Q: What does DFT-r2SCAN give for CaGe(BO3)2 [P-31c]?
A: The energy of formation is -2.6 eV/atom.

Q: What does DFT-HSE06 give for KTiCl3 [P63/mmc]?
A: The theoretical band gap is 2.4 eV.

Q: What does r2SCAN+rVV10 give for Ba2ZnBiN [P2_1/m]?
A: The density is 5.81 g/cm³ and the cohesive energy is 3.41 eV/atom.

Task: estimate the DFT-PBE result for MgTiWB6 [R3m].
Answer: density 6.78 g/cm³, energy above competing phases -64 meV/atom, cohesive energy 6.43 eV/atom and states at Fermi level 0.09 per eV per atom

Task: estimate the DFT-r2SCAN result for V9Si7N2 [P312] (NSP calculation).
Answer: volume 12 Å³/atom

Q: What does DFT-PBE give for CdAu2I4 [I4_1/a]?
A: The net moment is 0.0 μB/atom.

Task: estimate the DFT-PBE result for Y2ScAlO6 [P21/c].
Answer: density 5.01 g/cm³, energy above competing phases 44 meV/atom and cohesive energy 6.87 eV/atom

Q: What does r2SCAN+U give for FeNF3 [R-3m]?
A: The theoretical band gap is 3.5 eV.

Q: What does DFT-r2SCAN give for Pb3HgS4 [Amm2]?
A: The density is 7.36 g/cm³, the energy above competing phases is 21 meV/atom and the cohesive energy is 3.13 eV/atom.

Task: estimate the PBEsol+DMFT at 600 K, paramagnetic result for CoAs2O7 [C2] (double counting: following, kelvin: 600).
Answer: gap of the paramagnet by DMFT 0.4 eV, paramagnet's largest lasting local moment along one axis by DMFT 1.0 μB and largest instantaneous local moment along one axis by DMFT 1.54 μB

In experiments on TeO2 (P41212), the band gap is 3.69 eV (powder, 295 K, diffuse reflectance).
Q: What does r2SCAN+rVV10 give for α-TeO2 [P4_12_12]?
A: The theoretical band gap is 3.4 eV.

Q: What does DFT-r2SCAN give for Sr2CaNpN4 [Fmm2]?
A: The theoretical least direct gap is 1.43 eV.

Task: estimate the DFT-HSE06 result for MnCuSeAt [P3m1].
Answer: theoretical band gap 2.4 eV

Task: estimate the r2SCAN+U+rVV10 result for MnRuBr5 [C2/m].
Answer: theoretical band gap 0.2 eV

Task: estimate the r2SCAN+U result for MnScF6 [C2/c].
Answer: energy of formation -3.5 eV/atom

Task: estimate the r2SCAN+rVV10 result for Pd3Se5Cl [P-1].
Answer: net moment 0.0 μB/atom

Q: What does DD-RSH-CAM with spin-orbit coupling give for Cs2TlCl3 [P-3m1]?
A: The theoretical excess of the least direct gap over the band gap by DD-RSH-CAM is 0.18 eV.

Task: estimate the r2SCAN+rVV10 result for YIn3Cl6 [R-3].
Answer: theoretical least direct gap 3.43 eV

Q: What does PET-OMAD, Reuss's bound at 300 K (on a structure that the potential relaxed and DFT didn't) give for Ta4SiO12 [I-4]?
A: The Reuss bulk modulus at 300 K by a learned potential is 149 GPa.

Q: What does PBE+U give for CsCr2F6 [Imma]?
A: The energy of formation is -3.1 eV/atom.

Q: What does DFT-r2SCAN give for ScVAs2Te2 [Imm2]?
A: The net moment is 0.0 μB/atom.

As measured, Cs3Bi2Cl9 (Pnma) has an optical gap of 3.28 eV (the energy of the exciton peak, at room temperature, by spectroscopic ellipsometry, on a single crystal).
Task: estimate the HSE06 with spin-orbit coupling result for Cs3Bi2Cl9 [P-3m1].
Answer: theoretical band gap 2.7 eV

Q: What does r2SCAN+rVV10 give for LuMg2InTe5 [P3m1]?
A: The net moment is 0.0 μB/atom.

Task: estimate the r2SCAN+rVV10 result for CaMgTe2 [P4/nmm].
Answer: volume 29 Å³/atom

In experiments on MnMoO4 (α, C2/m), the density is 4.178 g/cm³ (from lattice constants).
Task: estimate the DFT-r2SCAN result for wolframite-type MnMoO4.
Answer: density 5.32 g/cm³, energy above competing phases -58 meV/atom and cohesive energy 5.53 eV/atom

Q: What does DFT-r2SCAN give for Na2MoTcO6 [I4/m]?
A: The energy of formation is -2.0 eV/atom.

Task: estimate the DFT-r2SCAN result for NiThS [P4/nmm].
Answer: net moment 0.0 μB/atom

Q: What does r2SCAN+rVV10 give for CsMn(OH)4 [P-1]?
A: The energy of formation is -1.4 eV/atom.

Task: estimate the r2SCAN+rVV10 result for Li2Pt(OH)6 [P312].
Answer: net moment 0.0 μB/atom

Task: estimate the DFT-r2SCAN result for NaLi2LuP2 [P-3m1].
Answer: density 4.41 g/cm³ and cohesive energy 3.59 eV/atom

Task: estimate the the learned potential PET-MAD, at its own relaxed structure and not DFT's result for Tc2N [Cmcm].
Answer: volume in a learned potential, at its own relaxed structure 12.16 Å³ per atom, formation energy in a learned potential, at its own relaxed structures 0.110 eV per atom and energy above rivals in a learned potential, at its own relaxed structures 327 meV per atom

Q: What does PBEsol+DMFT at 600 K give for Li3CrF6 [P-4n2]?
A: The magnetic ions' share of the states at the poorer edge of the gap by DMFT, taken as 0 if there is no gap or a wide band sets it is 86 % and the mean lasting moment of the Cr atoms by DMFT is 2.9 μB.